Calculated properties

Compound	Space group	System	Theory	Formation energy from the elements [eV per atom]	observed
Zr3AlB8	P6/mmm	-	r2SCAN	-0.76	-
Ir₂ScAgO₆	Cmmm	-	r2SCAN	-1.20	-
Y₂Sr₃P₄	C2/m	-	r2SCAN	-1.48	-
Ta₂PdO₇	P2₁2₁2	-	r²SCAN+rVV10	-2.32	-
Ni₂U	P6₃/mmc	-	r2SCAN	-0.23	formation enthalpy = -113.7 kJ/mol (295 K, solution calorimetry in liquid aluminium)
Ru3As2	P21/m	-	r²SCAN+rVV10	-0.14	-
SnInNb₂	Cm	-	r2SCAN	-0.13	-
ordered Zn₃Sb₀.₅As₁.₅	Ia3̄	-	HSE06+D3	-0.08	-
NbTeF₂	Immm	-	r²SCAN+rVV10	-2.18	-
Pt₃Se₂	P3̄m1	-	r²SCAN+rVV10	-0.12	-
AuAlSi2	C2/m	-	r2SCAN	-0.16	-
Fe₃H₉S₂O₁₅	P1	-	r²SCAN+U	-1.40	-
InNiCu₂	C2/m	NSP calculation	r2SCAN	-0.09	-
ScZrF7	Cmcm	-	r²SCAN+rVV10	-4.12	-
SnSc₂Te₅	I4/mmm	-	r²SCAN+rVV10	-0.75	-
Ta₃InN₆	C2/m	-	r2SCAN	-0.97	-